{"compound": "beta-FeB", "space_group": "Pnma", "system": "biaxial ε∥ = -1.2%, (100) plane", "method": "DFT (PBE)", "mean atomic volume [A^3/atom]": 7.9, "measured": "unstrained FeB (Pnma): volume 8.23 Å³/atom (300 K, diffraction)"}
{"compound": "Au₄InSb", "space_group": "F4̄3m", "method": "SevenNet-0 (machine-learned potential)", "mean atomic volume [A^3/atom]": 21.3}